First-principles data

Within HSE, orthorhombic IrIn2BiO8 (Cmmm) (under biaxial strain of -0.8% in the (001) plane) is found to have a largest atomic spin magnetic moment of 1.216 μ_B.
rosiaite-type NiSb2O6 (P-31m) (6 GPa) was studied in revTPSS, where its largest atomic spin magnetic moment equals 1.665 μ_B. Measurements on NiSb2O6 (P42/mnm) at ambient pressure find an ordered moment of 1.6 μB (for Ni, 1.5 K, neutron powder diffraction).
tetragonal RbNa2MnO4 (I-4) was studied in DD-r2SCANH, where its largest atomic spin magnetic moment equals 1.948 μ_B.
Within HLE17, α-Fe2O3 is found to have a largest atomic spin magnetic moment of 4.052 μ_B. Experiment gives Fe2O3 (R-3c) an ordered moment of 5 μB (α, corundum, for Fe).
trigonal V3Se4Te2 (P3m1) (ferromagnetic) was studied in HSE06+D3(BJ), where its largest atomic spin magnetic moment equals 1.490 μ_B.
Within HSE, trigonal RbFeGaF6 (P312) ([0001]–[1-100] shear strain: +3.6%) is found to have a largest atomic spin magnetic moment of 3.635 μ_B and a shear stress component of 0.427 GPa.
tetragonal ScAgCu2F8 (I-4) (under biaxial strain of +1.2% in the (001) plane) was studied in r²SCAN, where its largest atomic spin magnetic moment equals 0.767 μ_B, its strain energy equals 1.783 meV per atom and its mean in-plane stress σ_∥ (positive = tensile) equals 1.946 GPa.
Within LDA, monoclinic CoMnVS4 (Cm) (↑↑ spin arrangement) is found to have a largest atomic spin magnetic moment of 1.005 μ_B.
Within HSEsol, cubic In2MnZnF6 (Fm-3m) (uniaxial strain ∥ [110]: -3%, transverse dimensions constant) is found to have a largest atomic spin magnetic moment of 4.410 μ_B.
cubic CoSn (Pm-3m) (in the unit cell of CoAl) was studied in r2SCAN-L (remark: doubtful), where its largest atomic spin magnetic moment equals 0.016 μ_B.
trigonal V2Mo2SeTe7 (P3m1) (in the unit cell of W2Mo2SeTe7) was studied in HSEsol, where its largest atomic spin magnetic moment equals 1.367 μ_B.
Within HSE, NaBaVF6 (P312) (-1% biaxial strain in the (0001) plane) is found to have a largest atomic spin magnetic moment of 1.869 μ_B, a strain energy of 0.888 meV per atom and a mean in-plane stress σ_∥ (positive = tensile) of -0.672 GPa.
Within PBEsol+SOC, trigonal Cs2IrF6 (P-3m1) (remark: doubtful) is found to have a largest atomic spin magnetic moment of 0.208 μ_B and a maximum magnitude of the site-projected orbital moment of 0.396 μ_B.
Within GGA-PBEsol, monoclinic MoPO5 (C2/c) (4 GPa) is found to have a largest atomic spin magnetic moment of 0.827 μ_B.
orthorhombic FrKMnF5 (Pmmm) was studied in AK13, where its largest atomic spin magnetic moment equals 3.787 μ_B.
trigonal VHf2Pt2S10 (P-3m1) was studied in LDA, where its largest atomic spin magnetic moment equals 1.024 μ_B.
rhombohedral LiFeSn2O6 (R3) (↑↑ spin arrangement) was studied in HSE, where its largest atomic spin magnetic moment equals 4.193 μ_B.
Within PBEsol+SOC, Ba2MnP2O8 (C2/m) (+1.6% biaxial strain in the (001) plane) is found to have a largest atomic spin magnetic moment of 4.462 μ_B and a maximum magnitude of the site-projected orbital moment of 0.001 μ_B.
antifluorite K2ReCl6 (uniaxial strain ∥ [001]: +3%, transverse dimensions constant) was studied in r²SCAN (remark: not the ground state), where its largest atomic spin magnetic moment equals 2.491 μ_B, its strain energy equals 1.328 meV per atom and its σ (uniaxial, tension positive) equals 0.720 GPa. When unstrained K2ReCl6 (Fm-3m) is measured, the ordered moment is 2.6 μB (for Re, neutron diffraction).
Within HSE12, rhombohedral CaLa2IrO6 (R-3) (in the unit cell of CaLa2CoO6) is found to have a largest atomic spin magnetic moment of 0.730 μ_B.
Within SCAN, triclinic C14H12CoN2O10 (P-1) (remark: doubtful: the run may have ended in a false, metastable or unconverged electronic or spin state) is found to have a largest atomic spin magnetic moment of 0.964 μ_B.
Within mBJ, triclinic CuS2O7 (P-1) (9 GPa) is found to have a largest atomic spin magnetic moment of 0.867 μ_B.
FeBr3 (R-3) was studied in LDA, where its largest atomic spin magnetic moment equals 3.761 μ_B. In the lab, it shows an ordered moment of 4.9 μB (single crystal, for Fe, 4.8 K, single-crystal neutron diffraction).
orthorhombic Cr2Se2ClI (Pmm2) ((001) in-plane biaxial strain of +3%, no out-of-plane cell relaxation) was studied in LDA+U, where its largest atomic spin magnetic moment equals 3.151 μ_B.